DFT results

CsCl-type AuLi (Pm-3m) by BLYP -> volume 17 Å³ per atom
Ba2SnPbO6 (P4/mmm), external pressure of 8 GPa by BLYP -> volume 16 Å³ per atom
Mn3Ni3Sn2 (Pm), -1.2% uniaxial strain along [100] by MACE-MPA-0 (machine-learned potential) -> volume 14 Å³ per atom
WTaAg2 (Imm2), external pressure of 12 GPa by PBEsol (remark: doubtful: the cells may differ in a second way, such as a distortion that only some of them made, so their differences needn't come from the stated change) -> volume 16 Å³ per atom
Zr2NbN3 (P-6) by r2SCAN -> volume 13 Å³ per atom
K2SnGeCl6 (Pm), -1.5% biaxial strain in the (100) plane by PET-OMAD-S (machine-learned potential) -> volume 29 Å³ per atom
β-lithium orthophosphate (Pmn2_1), (100) in-plane biaxial strain of +0.75% by PET-MAD-S 1.6 (machine-learned potential) -> volume 10 Å³ per atom; vs measured: unstrained Li3PO4 (Pmn21): volume = 9.72 Å³/atom (diffraction)
Al2Pb (P-3m1) by EAM (force field) -> volume 23 Å³ per atom
Y3Ir2Ga2Sb2 (C2/m), under uniaxial strain of +1% in the [001] direction by SevenNet-0 (machine-learned potential) -> volume 21 Å³ per atom
TiTa6 (R-3), (0001) in-plane biaxial strain of +1.5% by EAM (force field) -> volume 18 Å³ per atom
PbSn3S4 (R-3m), external pressure of 4.5 GPa by LDA -> volume 22 Å³ per atom
InGa2PAs2 (P3m1), +1% uniaxial strain along [11-20] by PBE -> volume 25 Å³ per atom